At the r2SCAN meta-GGA level, ScCu<sub>2</sub>GaO<sub>4</sub> [P-3m1, trigonal] (+0.75% biaxial strain in the (0001) plane) (remark: without LO-TO splitting) shows a maximum zone-center phonon frequency (no LO-TO splitting) of 754 cm-1.
According to DFT (PBEsol), LiGeP [R3m, rhombohedral] (remark: without LO-TO splitting) has a maximum zone-center phonon frequency (no LO-TO splitting) of 367 cm-1.
According to DFT-LDA, NbRh<sub>2</sub>Al [Fm-3m, cubic] (remark: without LO-TO splitting) has a maximum zone-center phonon frequency (no LO-TO splitting) of 292 cm-1.
According to DFT (PBEsol), Mo<sub>2</sub>IrSi<sub>3</sub> [P4/mmm, tetragonal] (+2% biaxial strain in the (110) plane) (remark: without LO-TO splitting) has a maximum zone-center phonon frequency (no LO-TO splitting) of 364 cm-1.
At the HSE06 hybrid DFT level, Hf<sub>2</sub>ZrGeO<sub>8</sub> [I-4, tetragonal] (remark: without LO-TO splitting) shows a maximum zone-center phonon frequency (no LO-TO splitting) of 780 cm-1.
According to r2SCAN meta-GGA, Ga<sub>3</sub>VO<sub>7</sub> [R3m, rhombohedral] (-1% biaxial strain in the (11-20) plane) (remark: without LO-TO splitting) has a maximum zone-center phonon frequency (no LO-TO splitting) of 1019 cm-1.
At the r2SCAN meta-GGA level, LaLuAg<sub>2</sub>Cu<sub>2</sub>Zn<sub>6</sub> [Imm2, orthorhombic] (+1.6% biaxial strain in the (010) plane, other dimensions held) (remark: without LO-TO splitting) shows a maximum zone-center phonon frequency (no LO-TO splitting) of 221 cm-1.
At the DFT (PBEsol) level, Cd<sub>5</sub>HgSe<sub>4</sub>Te<sub>2</sub> [P3m1, trigonal] (+3% uniaxial strain along [11-20]) (remark: without LO-TO splitting) shows a maximum zone-center phonon frequency (no LO-TO splitting) of 189 cm-1.
According to MACE-MPA-0 (machine-learned potential), BaSr<sub>2</sub>ZnSi<sub>2</sub>O<sub>8</sub> [P-3m1, trigonal] (remark: without LO-TO splitting) has a maximum zone-center phonon frequency (no LO-TO splitting) of 965 cm-1.
At the HSE06 hybrid DFT level, TaPd<sub>2</sub>Ni [P4/mmm, tetragonal] (remark: without LO-TO splitting) shows a maximum zone-center phonon frequency (no LO-TO splitting) of 224 cm-1.
At the DFT (PBEsol) level, Hg2Zn2SeTe3 [P-4m2] (remark: without LO-TO splitting) shows a maximum zone-center phonon frequency (no LO-TO splitting) of 187 cm-1.
At the PET-MAD-S 1.6 (machine-learned potential) level, HgGa<sub>4</sub>P<sub>4</sub>Se [R3m, rhombohedral] (remark: without LO-TO splitting) shows a maximum zone-center phonon frequency (no LO-TO splitting) of 376 cm-1.
According to DFT (PBEsol), OsSi<sub>4</sub>P<sub>4</sub> [P1, triclinic] (remark: without LO-TO splitting) has a maximum zone-center phonon frequency (no LO-TO splitting) of 520 cm-1.
According to r2SCAN meta-GGA, ScMoN<sub>3</sub> [Ama2, orthorhombic] (+4.5% biaxial strain in the (100) plane, other dimensions held) (remark: without LO-TO splitting) has a maximum zone-center phonon frequency (no LO-TO splitting) of 889 cm-1.
According to HISS, Au<sub>3</sub>Sn<sub>2</sub>In [P-6m2, hexagonal] (remark: without LO-TO splitting) has a maximum zone-center phonon frequency (no LO-TO splitting) of 144 cm-1.
At the SevenNet-0+D3(BJ) (machine-learned potential) level, magnesium metagermanate [P2<sub>1</sub>/m, monoclinic] (+3.6% biaxial strain in the (001) plane, other dimensions held) (remark: without LO-TO splitting) shows a maximum zone-center phonon frequency (no LO-TO splitting) of 793 cm-1. Measurements on unstrained MgGeO3 (R-3) find a highest zone-centre phonon of 719 cm⁻¹ (powder, 293 K, Raman spectroscopy).